First-principles data

Within r²SCAN+D3(BJ)+SOC, P-site Se (SeP) in orthorhombic BaInP in Pnma, no. 62 (1 in every 8 substituted) (remark: doubtful: it includes the strain energy of another functional's geometry) is found to have a substitution energy of -0.73 eV.
monoclinic CoAsO4 in C2/m, no. 12 was studied in HSE06+D3, where its calculated smallest direct gap equals 4.543 eV.
A neutral S-on-Pd antisite in UPd2S4 in C2/c (28-atom cell) was studied in HSE06, where its calculated widest gap near the Fermi level equals 0.936 eV, its calculated gap between filled and empty levels equals 0.936 eV, its net spin moment of the cell equals 8 μB and its largest spin moment on one atom equals 1.875 μB.
Experiment gives Cu2ZnSiTe4 (stannite, I-42m) a band gap of 1.47 eV (300 K, direct). orthorhombic Cu2ZnSiTe4 in Fmm2, no. 42 was studied in B3PW91, where its calculated band gap equals 1.38 eV.
Within PBEsol+DMFT, Ti-site Ga (GaTi) in AlB2-type titanium diboride (1 in every 8 substituted) is found to have a largest lasting moment of a d shell in the paramagnet of 0.021 μB and a largest instantaneous moment of a d shell of 1.557 μB.
Within HSE06, tetragonal Ba4Se3Te in I4/mmm, no. 139 is found to have an elastic constant C44 of 15.30 GPa, a Poisson's ratio (Hill average) of 0.253, a longitudinal speed of sound in a polycrystal of 3.593 km/s, a transverse speed of sound in a polycrystal of 2.067 km/s and an elastic Debye temperature of 202.7 K.
The neutral Y self-interstitial (Y_i) in orthorhombic Y6Au5Sn in Cmmm, no. 65 (36-atom simulation cell) was studied in HISS, where its density of states within about 0.4 eV of the Fermi level equals 0.472 states/eV per atom.
monoclinic Mg3ZnO4 in Pm, no. 6 was studied in HSE06, where its calculated band gap equals 4.17 eV.
Within GAM, Fe-site Ni (NiFe) in tetragonal ScFe4Al8 in I4/mmm, no. 139 (1 in every 8 substituted) is found to have a density of states within about 0.4 eV of the Fermi level of 0.569 states/eV per atom, a spin polarisation near the Fermi level of -35.57 %, a net spin moment of the cell of 11.54 μB and a largest spin moment on one atom of 2.037 μB.
Li substituting for Cu in Y2CuTe in P21/m (1 in 8) was studied in PET-OMat-S (machine-learned potential), where its substitution energy equals 0.82 eV.
A neutral O interstitial in Mg3Y3PdCuAl in P3 (27-atom cell) was studied in PBEsol, where its density of states within about 0.4 eV of the Fermi level equals 0.671 states/eV per atom.
Experimentally, undoped LiNbO3 (R3c) has an optical gap of 3.81 eV (optical absorption). O-site Br (BrO) in ferroelectric LN in R3c, no. 161 (1 in every 24 substituted) was studied in HSE06 (remark: doubtful: the run may have ended in a false, metastable or unconverged electronic or spin state), where its calculated widest gap near the Fermi level equals 3.706 eV and its calculated gap between filled and empty levels equals 0.000 eV.
Within PBEsol, a (110) slab of tetragonal beryllium dihydride (BeH2) in I-42d, no. 122 (thickness t = 13.9 Å) is found to have a surface energy of 1.00 J/m2.
Within PBEsol, orthorhombic LiCuIn4AsPS4 in Pmn21, no. 31 is found to have a volume of 23.2 Å³/atom.
Within HSE06, a (110) slab of tetragonal CsRb4Br5 in I4/mmm, no. 139 (thickness t = 13.9 Å) is found to have an electron affinity of 1.24 eV.
Within PET-OMat-S (machine-learned potential), Cs4Mg2Cd2Sb3As in Fmm2 is found to have a formation energy of -0.51 eV/atom.
Zr6RuIn2 in P-62m was studied in r²SCAN+SOC, where its formation energy equals -0.37 eV/atom.
Within HSE06, a (100) slab of orthorhombic RaBiO2I in Cmcm, no. 63 (thickness t = 12.3 Å) is found to have a calculated smallest direct gap of 2.382 eV.
A neutral Rb monovacancy (VRb) (site 1 of 2) in monoclinic Rb2Po3 in Cc, no. 9 (Rb-rich environment, 30 atoms per supercell) was studied in PBEsol, where its formation energy equals 2.39 eV.
Cd substituting for Mg in Mg3RhPd2Ga3 in P-62m (1 in 9) was studied in HISS, where its density of states within about 0.4 eV of the Fermi level equals 0.308 states/eV per atom.
Within r²SCAN, Cu-site Sn (SnCu) in B2 PdCu (1 in every 16 substituted) is found to have a substitution energy of -1.83 eV.
Within r²SCAN, a (001) slab of orthorhombic iron monoaluminide (FeAl) in Imma, no. 74 (thickness t = 8.2 Å) is found to have a work function of 4.40 eV.
Within HSE06, rhombohedral CoPt3Se8 in R-3m, no. 166 (remark: doubtful: it includes the strain energy of another functional's geometry) is found to have a formation energy of -0.42 eV/atom.
A (11-20) slab of rhombohedral MgCd4S3Se2 in R3m, no. 160 (thickness t = 4.2 Å) was studied in HSE06, where its electron affinity equals 3.40 eV.
A neutral Ca vacancy in CaIr2SiGe in P4/nmm (30-atom cell) was studied in r²SCAN, where its mean outward shift of the defect site's first shell of neighbours equals -0.019 Å and its largest shift of a host atom equals 0.048 Å.
Within PET-OMat-S (machine-learned potential), a (100) slab of alpha-dimagnesium tricarbide (thickness t = 15.8 Å) is found to have a surface energy of 1.25 J/m2.
triclinic AlTaSe2S2 in P-1, no. 2 was studied in r²SCAN+D3(BJ) (remark: doubtful: the cell and its end members may not have kept one structure), where its energy of mixing from AlTaS4 and AlTaSe4 in the P2/m structure equals 5.387 meV/atom.
Within PET-OMAD-S+D3(BJ) (machine-learned potential), a (100) slab of tetragonal Cs2PdHgCl6 in I4/mmm, no. 139 (thickness t = 11.1 Å) is found to have a surface energy of 0.35 J/m2.
Within MS0, the neutral Y self-interstitial (Y_i) in cubic BaYB12 in Fm-3m, no. 225 (56-atom simulation cell) is found to have a density of states within about 0.4 eV of the Fermi level of 0.122 states/eV per atom.
Within PET-OMat-S (machine-learned potential), the (10-10) surface of Ti2CuAl3 in P63/mmc (4.4 Å film) is found to have a surface energy of 1.59 J/m2.
Within LDA, Ni-site Pt (PtNi) in CdI2-type nickel(IV) oxide (1 in every 9 substituted) is found to have a calculated widest gap near the Fermi level of 0.626 eV and a calculated gap between filled and empty levels of 0.626 eV.
Te-site S (STe) (site 2 of 5) in triclinic Pb8Sn2Se5Te5 in P1, no. 1 (1 in every 10 substituted) was studied in HSE06, where its calculated widest gap near the Fermi level equals 0.549 eV and its calculated gap between filled and empty levels equals 0.549 eV.